Computed values

- TiSnSSe3 [Pm], two-dimensional crystal, 1 ML: r2SCAN+SOC (remark: doubtful: it includes the strain energy of another functional's geometry) formation enthalpy -0.8 eV atom⁻¹
- WMo3S8 [Cm], two-dimensional crystal, 1 ML: r2SCAN+rVV10 (remark: doubtful: it includes the strain energy of another functional's geometry) formation enthalpy -1.0 eV atom⁻¹
- Si4Sn3Ge [Pm-3m]: PBEsol formation enthalpy 0.3 eV atom⁻¹
- BiSb3SeTe5 [Cm]: PBE+D4 (remark: doubtful: it includes the strain energy of another functional's geometry) formation enthalpy -0.2 eV atom⁻¹
- SnSiGeC [Imm2]: PBE formation enthalpy 0.4 eV atom⁻¹
- Hf2SSe2Te [P3m1]: r2SCAN (remark: doubtful: it includes the strain energy of another functional's geometry) formation enthalpy -1.5 eV atom⁻¹
- Al6GaBP8 [F-43m]: SevenNet-l3i5 (machine-learned potential) formation enthalpy -0.5 eV atom⁻¹
- MgZn4O5 [R3m]: SevenNet-0+D3(BJ) (machine-learned potential) formation enthalpy -1.7 eV atom⁻¹
- GeCr2SiTe6 [R3]: LDA formation enthalpy 0.0 eV atom⁻¹
- RuIrSi4 [R-3m]: PBEsol formation enthalpy -0.4 eV atom⁻¹
- InGaO3 [R3c]: PBE formation enthalpy -1.6 eV atom⁻¹
- cubic germanium telluride [Fm-3m]: PBE (remark: doubtful: it includes the strain energy of another functional's geometry) formation enthalpy -0.1 eV atom⁻¹ [experiment: GeTe (R3m): formation enthalpy -49.6 kJ/mol (at 298 K)]
- CsVAs2Te7 [C2]: PBE formation enthalpy -0.2 eV atom⁻¹
- Ir2RhCo9 [P-62m]: revPBE formation enthalpy 0.0 eV atom⁻¹
- Ru2GeSi [P21]: RPBE (remark: doubtful: it includes the strain energy of another functional's geometry) formation enthalpy -0.4 eV atom⁻¹
- Ba2Mg [I4/mcm]: MACE-MPA-0 (machine-learned potential) formation enthalpy 0.0 eV atom⁻¹
- SnGe2Si7C2 [Cm]: LAK (remark: doubtful: it includes the strain energy of another functional's geometry) formation enthalpy 0.4 eV atom⁻¹
- ZrWN2 [P-6m2]: PBE (remark: doubtful: it includes the strain energy of another functional's geometry) formation enthalpy -0.9 eV atom⁻¹
- Hf4TeSe6S [P3m1]: PBE+D3(BJ) formation enthalpy -1.3 eV atom⁻¹
- Sn3SbAs2 [Immm]: PET-OMAD-S (machine-learned potential) formation enthalpy -0.1 eV atom⁻¹
- GaIn3O6 [R3]: LDA (remark: doubtful: it includes the strain energy of another functional's geometry) formation enthalpy -1.9 eV atom⁻¹
- In4N3Cl3 [Cm]: PBEsol formation enthalpy -0.2 eV atom⁻¹
- AlGa5Se3S3, two-dimensional crystal: PET-OMAD-S (machine-learned potential) formation enthalpy -0.6 eV atom⁻¹
- α-molybdenum diboride [P6/mmm]: PBEsol formation enthalpy -0.3 eV atom⁻¹ [experiment: formation enthalpy -96.2 kJ/mol, or -0.332 eV/atom (hexagonal, 298 K)]
- TiAlN2 [P3m1]: PET-OMat-S (machine-learned potential) formation enthalpy -1.3 eV atom⁻¹
- Ta2NbN3 [P-62m]: PBE (remark: doubtful: it includes the strain energy of another functional's geometry) formation enthalpy -1.2 eV atom⁻¹
- CrNb2CN2 [Immm]: PBEsol formation enthalpy -0.8 eV atom⁻¹
- Ba4F4BrClI2 [I4mm]: PBEsol formation enthalpy -3.1 eV atom⁻¹
- In2GaAlN4 [P3m1]: PET-OMat-S (machine-learned potential) formation enthalpy -0.4 eV atom⁻¹
- Ti5NbN6 [C2/m]: PBEsol formation enthalpy -1.8 eV atom⁻¹
- anti-rutile dititanium nitride: PBE formation enthalpy -1.3 eV atom⁻¹ [experiment: formation enthalpy -397.4 kJ/mol (handbook value quoted as experimental)]
- Ge3CSi12 [Pm]: PBEsol formation enthalpy 0.1 eV atom⁻¹